DFT results

r2SCAN predicts that Lu_Sr (9-fold site) in Sr2BN2F (Pnma) (1 in 16) has a calculated widest gap near the Fermi level of 2.984 eV and a calculated gap between filled and empty levels of 0.000 eV. HSE06+D3(BJ) gives S_I in ordered ZrI0.5Br2.5 (Amm2) (1 in 4) (remark: doubtful) a calculated widest gap near the Fermi level of 0.913 eV. OFR2 predicts that Al_Sc (site 1 of 2) in YSc2N3 (Pmmn) (1 in 8) has a calculated widest gap near the Fermi level of 0.255 eV and a calculated gap between filled and empty levels of 0.255 eV. r2SCAN+D4 predicts that O substituting for F in CsHgFCl2 (P21/m) (1 in 6) has a calculated widest gap near the Fermi level of 1.496 eV and a calculated gap between filled and empty levels of 1.431 eV. LC-ωPBE predicts that Ge_Sn× in SnGe10Si (P3m1) (48-atom cell) has a calculated widest gap near the Fermi level of 4.475 eV and a calculated gap between filled and empty levels of 4.475 eV. HSE06 gives Sr4HfO6 (R-3c) a calculated widest gap near the Fermi level of 5.367 eV and a calculated gap between filled and empty levels of 5.367 eV. GW (G0W0@PBEsol) predicts that V_O× in Sr2Bi2O2Te3 (C2/m) (27-atom cell) has a calculated widest gap near the Fermi level of 1.019 eV and a calculated gap between filled and empty levels of 1.019 eV. LAK predicts that K4ZnAsP (R3m) has a calculated widest gap near the Fermi level of 1.293 eV and a calculated gap between filled and empty levels of 1.293 eV. PBEsol gives ordered Sc0.75In0.25N (Cmmm) a calculated widest gap near the Fermi level of 0.632 eV and a calculated gap between filled and empty levels of 0.632 eV. TM predicts that Ir_Li in LiNbO2 (P63/mmc) (5.56% Ir) has a calculated widest gap near the Fermi level of 1.027 eV and a calculated gap between filled and empty levels of 1.027 eV. CAM-B3LYP predicts that Ti2Fe2IrRhAl2 (P-4m2) has a calculated widest gap near the Fermi level of 3.866 eV and a calculated gap between filled and empty levels of 3.866 eV. B3PW91 predicts that ordered Cu2ZnSnSe0.25S3.75 (Cm) has a calculated widest gap near the Fermi level of 1.589 eV and a calculated gap between filled and empty levels of 1.589 eV. HSE06 predicts that Be3ZnSe4 (P-43m) has a calculated widest gap near the Fermi level of 3.556 eV and a calculated gap between filled and empty levels of 3.556 eV. HISS predicts that Ge_S in In2S3 (R-3c) (1 in 18) has a calculated widest gap near the Fermi level of 0.748 eV. As measured, undoped In2S3 (I41/amd) has a band gap of 2.12 eV (powder, optical characterisation). HSE06 gives Al substituting for Ti in TiGe3O8 (Pmmm) (1 in 4) a calculated widest gap near the Fermi level of 3.310 eV and a calculated gap between filled and empty levels of 0.000 eV. DD-r2SCANH gives N_O (site 3 of 4) in Be2La2O5 (C2/c) (1 in 20) (remark: doubtful) a calculated widest gap near the Fermi level of 3.328 eV.